DFT results

monoclinic Sc$_{4}$SiSe$_{3}$ [#13]
functional: DFT-r2SCAN
avg. Bader charge (Sc): 1.61 e
avg. Bader charge (Si): -2.04 e
avg. Bader charge (Se): -1.46 e

tetragonal Zr-V-Ru compound Zr$_{3}$VRu$_{4}$ [#123]
functional: DFT-r2SCAN
mean local plus induced spin moment per V atom: 1.13 μB

BaTiOF4 [Pbcm]
functional: DFT-HSE06
computed electronic band gap: 5.2 eV

monoclinic thallium cadmium manganese chloride TlCdMnCl$_{5}$ [#15]
functional: r²SCAN+U+rVV10
mean atomic volume: 28 Å3/atom

trigonal calcium hafnium phosphide CaHf$_{2}$P$_{3}$ [#164]
functional: DFT-r2SCAN
bulk elastic modulus: 106 GPa

CaFeZnP [P4/nmm]
functional: DFT-r2SCAN
electronic DOS at the Fermi energy: 0.50 per eV per atom

hexagonal Ni-Ru-Rh compound Ni$_{3}$RuRh$_{3}$ [#176]
functional: DFT-r2SCAN
closest Ni–Ni contact distance: 2.52 Å
nearest-neighbour bond length d(Ni–Rh): 2.53 Å
nearest-neighbour bond length d(Ru–Rh): 2.60 Å

trigonal strontium neptunium hafnium oxide SrNpHfO$_{6}$ [#163]
functional: r²SCAN+U
average Bader volume per Sr atom: 18.0 Å3
average Bader volume per Np atom: 14.2 Å3
average Bader volume per Hf atom: 10.3 Å3
average Bader volume per O atom: 16.3 Å3

Sn3AsSe6 [P21/m]
functional: r²SCAN+rVV10
avg. Bader charge (Sn): 1.12 e
avg. Bader charge (As): 0.64 e
avg. Bader charge (Se): -0.66 e

Cd2FeSbO6 [R3]
functional: r²SCAN+U
nearest-neighbour bond length d(Sb–O): 1.98 Å
nearest-neighbour bond length d(Fe–O): 1.99 Å
nearest-neighbour bond length d(Cd–O): 2.21 Å

orthorhombic Ba-Mg-In compound Ba$_{8}$MgIn$_{2}$ [#71]
functional: DFT-r2SCAN
modulus of the indium nuclear quadrupole coupling e²Qq/h: 85.2 MHz
In NQR frequency ν$_{NQR}$ (highest line): 13.3 MHz

BaSr2GeI8 [P2/m]
functional: r²SCAN+rVV10
hull distance: 75 meV atom⁻¹
cohesive energy per atom: 3.32 eV atom⁻¹
ρ: 4.32 g/cc
spin-orbit-corrected formation energy per atom: -1.482 eV atom⁻¹

C8H12BrN3O3S [P21]
functional: r²SCAN+rVV10
a-axis hole effective mass: 2.2 mₑ
effective hole mass along the ab-plane normal: 18 mₑ

orthorhombic Ca-In-Al compound Ca$_{3}$In$_{2}$Al [#65]
functional: DFT-r2SCAN
E$_{f}$: -0.5 eV atom⁻¹

triclinic KC$_{2}$O$_{2}$N$_{5}$ [#2]
functional: DFT-r2SCAN
mean atomic volume: 13 Å3/atom
measured: volume 12.72 Å³/atom (100 K, diffraction)

monoclinic La-Ni-In compound La$_{4}$Ni$_{2}$In$_{5}$ [#10]
functional: DFT-r2SCAN
Im ε$_{inter}$ at ħω = 0.5 eV: 78
Im ε$_{inter}$ at ħω = 0.75 eV: 53
Im ε$_{inter}$ at ħω = 1 eV: 36
Im ε$_{inter}$ at ħω = 1.25 eV: 28
Im ε$_{inter}$ at ħω = 1.5 eV: 24
Im ε$_{inter}$ at ħω = 2 eV: 17

orthorhombic Ca-Rh compound Ca$_{3}$Rh [#62]
functional: DFT-r2SCAN
remark: metallic, and in good metals electrons carry most of the heat
K/μ: 1.90
speed of sound (longitudinal): 4.18 km/s
transverse sound velocity: 2.32 km/s
average acoustic velocity: 2.59 km/s
Debye temp.: 249 K
minimum lattice thermal conductivity: 0.51 W m⁻¹ K⁻¹

Ca1 H6 Pt1 [R3̄m]
functional: DFT-r2SCAN
hull distance: 18 meV atom⁻¹
cohesive energy per atom: 3.18 eV atom⁻¹
ρ: 5.38 g/cc
spin-orbit-corrected formation energy per atom: -0.462 eV atom⁻¹

hexagonal lanthanum rhodium boride LaRh$_{2}$B [#180]
functional: DFT-r2SCAN
avg. Bader charge (La): 1.52 e
avg. Bader charge (Rh): -0.68 e
avg. Bader charge (B): -0.16 e

triclinic Nb(AsF$_{6}$)F$_{4}$ [#2]
functional: r²SCAN+rVV10
density-of-states mass of conduction electrons: 12 mₑ
conduction band effective density of states N$_{c}$ at 300 K: 1.1e+21 cm^-3
splitting between the lowest and second-lowest conduction bands: 0.01 eV
DOS effective mass m*$_{DOS}$ (holes): 29 mₑ
N$_{v}$ at 300 K: 3.9e+21 cm^-3
energy separation between the two highest valence bands: 0.00 eV

tetragonal La-Y-Cu-Ag compound LaYCuAg [#99]
functional: DFT-r2SCAN
mean atomic volume: 24 Å3/atom

cubic BaCeO$_{3}$
functional: DFT-r2SCAN
nearest-neighbour bond length d(Ce–O): 2.22 Å
nearest-neighbour bond length d(Ba–O): 3.14 Å

trigonal potassium lithium copper fluoride K$_{3}$Li$_{2}$CuF$_{9}$ [#164]
functional: DFT-r2SCAN
E$_{f}$: -2.6 eV atom⁻¹

tetragonal Zr-Mn-Pd compound Zr$_{2}$MnPd$_{9}$ [#123]
functional: DFT-r2SCAN
mean atomic volume: 16 Å3/atom

orthorhombic Ca$_{4}$N$_{2}$S [#63]
functional: r²SCAN + spin-orbit coupling
r2SCAN+SOC band gap: 1.37 eV

monoclinic C$_{3}$H$_{2}$F$_{3}$N$_{3}$S [#14]
functional: r²SCAN+rVV10 shifted to the HSE06 gap
photon energy at which the direct absorption coefficient reaches 1 μm⁻¹: 4.28 eV
computed excess of the optical onset over the energy gap: 0.03 eV
photon energy at which the direct absorption coefficient reaches 10 μm⁻¹: 4.28 eV
direct optical absorption coefficient α at λ = 589 nm: 0.00 per μm
maximum theoretical PV efficiency for a 0.5-micrometer-thick absorber (direct absorption only): 0.0 %

orthorhombic Sc-Mg-Cu compound Sc$_{6}$MgCu$_{5}$ [#65]
functional: DFT-r2SCAN
color coordinate L*: 70
CIELAB red-green coordinate a*: 5
b* value: 4
chroma C*: 7

triclinic Cs-Hg compound CsHg [#2]
functional: DFT-r2SCAN
remark: metallic, and in good metals electrons carry most of the heat
K/μ: 2.66
speed of sound (longitudinal): 1.40 km/s
transverse sound velocity: 0.70 km/s
average acoustic velocity: 0.78 km/s
Debye temp.: 64 K
minimum lattice thermal conductivity: 0.12 W m⁻¹ K⁻¹

triclinic Gd$_{2}$Ge$_{2}$O$_{7}$ [#1]
functional: DFT-r2SCAN
Ge 4p orbital occupancy per atom: 1.0
Ge 4p-band center vs. VBM (occupied states): -3.80 eV
O 2p orbital occupancy per atom: 5.0
O 2p-band center vs. VBM (occupied states): -2.12 eV

triclinic C$_{30}$H$_{18}$O$_{6}$ [#2]
functional: r²SCAN+rVV10
energy separation between the two highest valence bands: 0.61 eV

cubic lead technetium oxide PbTcO$_{3}$ [#227]
functional: DFT-r2SCAN
nearest-neighbour bond length d(Tc–O): 1.98 Å
nearest-neighbour bond length d(Pb–O): 2.61 Å

CaPaBr6 [C2/m]
functional: r²SCAN+rVV10 shifted to the HSE06 gap
long-wavelength refractive index: 1.79
high-frequency dielectric constant: 3.21
refractive index at 589 nm: 1.82
Δn (long-wavelength limit): 0.033
birefringence at a wavelength of 589 nm: 0.036
constringence: 36